Computed values

Experimentally, unstrained RuAl (Pm-3m) has a resistivity of 14.3 μΩ cm (polycrystal, 300 K, van der Pauw). According to r²SCAN, CsCl-type RuAl (uniaxial strain ε = -1.2% along [001]) has a 300 K lattice-scattering resistivity in the basal plane of 6.728 μΩ cm, a phonon-limited electrical resistivity ρ$_c$ at 300 K of 6.663 μΩ cm, an electron-phonon coupling constant λ of 0.380 and a 300 K electron mean free path of 8.964 nm.
According to r²SCAN+D3(BJ), monoclinic Mg$_2$HfO$_4$ in C2/m has a lowest zone-center optical phonon frequency (negative if imaginary) of 143.9 1/cm, a mean clamped-ion dielectric constant of 3.202 and a static refractive index n(0) averaged over directions of 1.789.
At the HSE03+SOC level, tetragonal LuNi$_2$Si$_2$ in I4/mmm (uniaxial strain ε = +1% along [100]) shows an electronic DOS in a window of about ±0.2 eV centered on the Fermi energy of 0.425 states/eV per atom, an E$_{strained}$ − E$_{unstrained}$ of 0.778 meV/atom and a σ (uniaxial, tension positive) of 1.870 GPa.
At the SevenNet-l3i5 (machine-learned potential) level, Cu2CdGeS2Te2 in Fmm2 shows a Voigt–Reuss–Hill shear modulus of 15.96 GPa, a Young's modulus E in the Hill approximation of 43.76 GPa, a Poisson's ratio (Voigt–Reuss–Hill average) of 0.371, a v$_L$ (polycrystal) of 3.828 km/s, a polycrystalline transverse sound velocity of 1.733 km/s and a Debye temperature derived from elastic moduli of 199.8 K.